- AgAuZr<sub>6</sub> (Pm-3): r2SCAN bulk resistivity at room temperature 60 μΩ·cm
- LaEr2In (P4/mmm): LDA (VWN) (remark: doubtful) near-Fermi-level density of states (DOS, window half-width ≈ 0.2 eV) 6.086 states/eV per atom, Fermi-surface average of v<sub>F</sub> 0.515 10⁵ m/s
- ZrNbMo2N4 (Pmm2): HSE06 (remark: doubtful: it includes the strain energy of another functional's geometry) formation energy from the elements -0.9 eV per atom
- ordered Cd<sub>0.75</sub>Hg<sub>0.25</sub>S (Cmmm), fixed Mg<sub>3</sub>HgS<sub>4</sub> cell: r2SCAN (remark: without LO-TO splitting) maximum zone-center phonon frequency (no LO-TO splitting) 311 1/cm
- c-titanium disulfide: PBEsol formation energy from the elements -1.4 eV per atom [measured: TiS2 (P-3m1): formation enthalpy -407 kJ/mol (powder, thermochemical tables of Kubaschewski et al.)]
- ordered Ca<sub>0.25</sub>Sr<sub>0.75</sub>S (P4/mmm), +3% equibiaxial strain in (100), other strain components zero: PBEsol wavenumber of the lowest-lying optical phonon at the Brillouin zone centre (negative if imaginary) 61.57 1/cm, mean clamped-ion dielectric constant 4.810, direction-averaged n(0) 2.193
- Sn2TiSiO6 (R3): vdW-DF-cx (remark: doubtful: it includes the strain energy of another functional's geometry) formation energy from the elements -2.3 eV per atom
- Cu<sub>3</sub>KSe<sub>2</sub> (P-3m1), fixed RbCu<sub>3</sub>Se<sub>2</sub> cell: GW (G0W0@r2SCAN) calculated E<sub>g</sub>^dir 2.024 eV